crystal  space group  case  method  remark  result  lab value
Zr₃Ag  Pm3̄m  (001) biaxial strain, ε∥ = -1.5%, ε⊥ = 0  PBE  -  N(E) within ~0.2 eV of EF 1.255 states/eV per atom; average Fermi velocity 2.988 10⁵ m/s  -
B2 FeRh  Pm-3m  -  WC  -  N(E) within ~0.2 eV of EF 1.044 states/eV per atom; average Fermi velocity 3.028 10⁵ m/s; spin polarisation near the Fermi level -75.39 %; largest local spin magnetic moment μ_spin 3.081 μ_B; modulus of rigidity (Hill average) 86.63 GPa; Young's modulus E in the Hill approximation 229.9 GPa  ordered moment = 3.2 μB (CsCl type, for Fe, ferromagnetic phase, above transition, neutron diffraction), Young's modulus = 170 GPa (measured Young's modulus)
Sn₂PbSi  P3m1  with the lattice vectors of Sn₂GeSi  PBEsol  -  N(E) within ~0.2 eV of EF 0.167 states/eV per atom  -
ordered In₀.₅Ga₀.₅Te  C2/m  -  r2SCAN+D3(BJ)  -  N(E) within ~0.2 eV of EF 0.429 states/eV per atom  -
Sn₂TiTaO₆  Pmm2  -  LDA  doubtful: a missing or small moment may come from starting with too little spin, or none  N(E) within ~0.2 eV of EF 0.302 states/eV per atom  -
ordered NiS₀.₅Te₀.₅  R3m  biaxial ε∥ = -2.4%, (0001) plane  PBE+D3(BJ)  -  N(E) within ~0.2 eV of EF 0.560 states/eV per atom; average Fermi velocity 5.467 10⁵ m/s; E_strain 9.925 meV atom⁻¹; mean in-plane stress (negative in compression) -3.707 GPa  -
HfMoN₂  Pnnm  +1% strain along [010], no Poisson relaxation  PBEsol  -  N(E) within ~0.2 eV of EF 0.411 states/eV per atom; E_strain 2.257 meV atom⁻¹; longitudinal stress in uniaxial tension (+) or compression (−) 7.193 GPa  -
Ta2Nb3N5  P-6m2  -1.5% biaxial strain in the (0001) plane  PBEsol  doubtful  N(E) within ~0.2 eV of EF 0.066 states/eV per atom  -
epsilon-Ag₃Sn  -  biaxial ε∥ = -0.8%, (001) plane  PBEsol  doubtful: the k-mesh, or the interpolation on it, may be too coarse  N(E) within ~0.2 eV of EF 0.272 states/eV per atom  -
RuCo₂Si₆  Immm  under an applied pressure of 7.5 GPa  PBEsol  -  N(E) within ~0.2 eV of EF 0.421 states/eV per atom  -
CrWB2  Amm2  -  r2SCAN  -  N(E) within ~0.2 eV of EF 0.500 states/eV per atom; average Fermi velocity 4.617 10⁵ m/s  -
fcc Cu  -  biaxial ε∥ = +0.8%, (001) plane  LDA  -  N(E) within ~0.2 eV of EF 0.286 states/eV per atom; average Fermi velocity 11.30 10⁵ m/s; E_strain 0.739 meV atom⁻¹; mean in-plane stress (negative in compression) 1.108 GPa  -
LaVO₃  Pm3̄m  -  optB86b-vdW  -  N(E) within ~0.2 eV of EF 0.557 states/eV per atom; spin polarisation near the Fermi level 24.58 %; largest local spin magnetic moment μ_spin 0.493 μ_B  LaVO3 (distorted perovskite, Pnma): ordered moment = 1.3 μB (for V, neutron scattering)
B1 ZrN  -  [001] axis strained uniaxially by +2.25%  rev-vdW-DF2  -  N(E) within ~0.2 eV of EF 0.341 states/eV per atom; average Fermi velocity 9.919 10⁵ m/s; E_strain 9.142 meV atom⁻¹; longitudinal stress in uniaxial tension (+) or compression (−) 10.20 GPa  -
Ag₃Cu₃Sn₂  P6̄m2  [11̄00] axis strained uniaxially by -1.2%  PBEsol  -  N(E) within ~0.2 eV of EF 0.264 states/eV per atom; E_strain 0.754 meV atom⁻¹; longitudinal stress in uniaxial tension (+) or compression (−) -1.088 GPa  -
PdCo₅  P6̄m2  -  revPBE  -  N(E) within ~0.2 eV of EF 0.944 states/eV per atom; spin polarisation near the Fermi level -66.78 %; largest local spin magnetic moment μ_spin 1.769 μ_B  -
LaSr4  R-3m  -  r2SCAN  -  N(E) within ~0.2 eV of EF 1.600 states/eV per atom  -
fcc Ir  Fm-3m  -  r2SCAN  -  N(E) within ~0.2 eV of EF 0.893 states/eV per atom; average Fermi velocity 8.037 10⁵ m/s; Tm 2332 K  melting point = 2443 °C, or 2716 K (fcc)
ordered Ta₀.₅Nb₀.₅C  R3̄m  -  PBE  -  N(E) within ~0.2 eV of EF 0.330 states/eV per atom; average Fermi velocity 7.618 10⁵ m/s  -
TeSe  P4/mmm  [110] axis strained uniaxially by -1.5%  PBEsol+SOC  -  N(E) within ~0.2 eV of EF 0.539 states/eV per atom; average Fermi velocity 13.58 10⁵ m/s; E_strain 1.635 meV atom⁻¹; longitudinal stress in uniaxial tension (+) or compression (−) -1.467 GPa  -
NiAl2  I4/mmm  -  PBE  -  N(E) within ~0.2 eV of EF 0.273 states/eV per atom; average Fermi velocity 7.669 10⁵ m/s  -
In₆GeS  P6̄m2  -  PBE  -  N(E) within ~0.2 eV of EF 0.420 states/eV per atom  -
cubic perovskite BaNbO₃  Pm3̄m  [110] axis strained uniaxially by +1.5%  PBE  -  N(E) within ~0.2 eV of EF 0.260 states/eV per atom; E_strain 2.087 meV atom⁻¹; longitudinal stress in uniaxial tension (+) or compression (−) 3.156 GPa  -
ZrNbS₃Te  P3m1  -  PBE+D3(BJ)  -  N(E) within ~0.2 eV of EF 0.793 states/eV per atom  -